Calculated properties

α-molybdenum disilicide (I4/mmm, No. 139)
functional: MS2
lattice constant a: 3.194 angstrom
length of lattice vector c: 7.840 angstrom
experimental value: a = 3.197 Å (tetragonal)

zinc-blende beryllium selenide
functional: DFT-PBEsol
E_form: -0.80 eV atom⁻¹

half-Heusler MnNiSb (F-43m)
functional: BEEF-vdW
net spin moment: 1.34 μ_B/atom
experimental value: saturation moment per atom = 1.33 μB (C1_b half-Heusler)

m-hafnium oxide, on the r2SCAN structure
functional: PBEsol with ACBN0's U's
calculated band-gap energy: 6.18 eV
experimental value: band gap = 6.0 eV (monoclinic, approximate)

FeB-type hafnium monosilicide (Pnma, No. 62)
functional: HSE06, corrected for spin-orbit coupling
E_form: -0.89 eV atom⁻¹
experimental value: formation enthalpy = -142.26 kJ/mol

spinel-type potassium tetracyanocadmate
functional: AM05
c33: 19.5 GPa
c44: 3.2 GPa
c66: 3.2 GPa

tetragonal ErVO4 (erbium orthovanadate) (I4_1/amd, No. 141)
functional: PBE+U
atomic volume: 13.3 A^3/atom
experimental value: volume = 13.17 Å³/atom (diffraction)

cubic spinel zinc gallate
functional: AM05
lattice constant a: 8.354 angstrom
experimental value: a = 8.37 Å (spinel)

α-beryllium sulfate
functional: DFT (r2SCAN)
atomic volume: 11.6 A^3/atom
experimental value: volume = 11.59 Å³/atom (diffraction)

scheelite-type lead tungstate
functional: hybrid DFT (HSE06)
E_form: -1.89 eV atom⁻¹
experimental value: formation enthalpy = -1121 kJ/mol (298 K, Kubaschewski's thermochemical tables)

PbSiO3 (P2/c)
functional: r2SCANh
calculated direct gap Eg^dir: 4.21 eV

KTP-type potassium titanyl arsenate
functional: HSEsol
remark: of the electrons alone, at long wavelengths
index of refraction: 1.80
birefringence: 0.0963
experimental value: size of the birefringence = 0.0863 (at 1064 nm)